Computed values

Crystal	Space group	Case	Theory	Remark	Result	measured
La2Ru2GeSi	P4mm	-	HSE06	-	V/N 21.8 Å³/atom	-
Li2LaGaO4	I-42m	-	MACE-MPA-0 (machine-learned potential)	-	elastic tensor component C44 48.06 GPa; Poisson's ratio from the Hill-averaged bulk and shear moduli 0.310; polycrystalline longitudinal sound velocity 5.797 km s⁻¹; S-wave velocity of the polycrystalline material 3.044 km s⁻¹; Debye characteristic temperature from elastic data 443.8 K	-
lanthanum strontium tin oxide La2SrSnO6	R-3, No. 148	-	LDA	-	Debye characteristic temperature from elastic data 372.0 K	-
MgHfAs2	C2/m	-	LDA (VWN)	-	computed VBM–CBM gap 0.00 eV	-
CsCl-type ZnZr	-	-	LDA+SOC	doubtful	avg. Fermi velocity v_F 2.962 10⁵ m/s	-
Sr-La-Pd-Pt compound Sr2La4Pd3Pt3	I4/mmm, No. 139	-	PBEsol	-	V/N 24.0 Å³/atom	-
Sc3K3Se2STe3	Cm, No. 8	-	PET-OMat-S (machine-learned potential)	-	V/N 29.1 Å³/atom	-
molybdenum nitride Mo2N	P6_3/mmc, No. 194	-	HSE12s+SOC	-	V/N 11.7 Å³/atom	Mo2N (I41/amd): volume = 11.76 Å³/atom (diffraction)
ZrTiFe4	F-43m	-	PBEsol	doubtful	elastic tensor component C44 91.40 GPa; largest single-site spin moment (m_max) 1.696 Bohr magnetons; Poisson's ratio from the Hill-averaged bulk and shear moduli 0.310; polycrystalline longitudinal sound velocity 5.955 km s⁻¹; S-wave velocity of the polycrystalline material 3.123 km s⁻¹; Debye characteristic temperature from elastic data 441.6 K	-
SnSTe	C2/m, No. 12	+1.6% biaxial strain in the (100) plane, other dimensions held	rev-vdW-DF2	-	D(E) averaged from about 0.2 eV below to about 0.2 eV above E_F 0.299 states/eV per atom; strain energy 4.652 meV/atom; average in-plane stress (σ_xx + σ_yy)/2 (tensile > 0) 1.499 GPa	-
Sr-Mg-Ag compound SrMgAg5	I-4m2, No. 119	-1.5% uniaxial strain along [001]	r²SCAN	-	average transverse strain 0.394 %	-
YGaAl3N5	Imm2	+1.5% biaxial strain in the (100) plane	PBEsol	-	strain energy 6.070 meV/atom; average in-plane stress (σ_xx + σ_yy)/2 (tensile > 0) 5.361 GPa	-
La-Pt-In compound LaPtIn3	I4mm, No. 107	-	HSE06	-	computed VBM–CBM gap 0.00 eV	-
scandium indium aluminum nitride Sc2InAlN4	P3m1, No. 156	on the lattice of Sc2GaAlN4	LDA	-	computed minimum direct band gap 2.103 eV	-
yttrium zirconium arsenide YZrAs2	R-3m, No. 166	-	PBEsol	-	elastic tensor component C13 78.68 GPa; elastic tensor component C33 158.8 GPa; elastic tensor component C44 90.44 GPa; Poisson's ratio from the Hill-averaged bulk and shear moduli 0.253; polycrystalline longitudinal sound velocity 5.425 km s⁻¹; S-wave velocity of the polycrystalline material 3.121 km s⁻¹	-
barium manganese germanide BaMnGe	P4/nmm, No. 129	-	PBEsol	doubtful: it relaxed to a cell whose proportions differ from the given one's by over 8%	net magnetic moment μ 0.76 μ_B/atom	-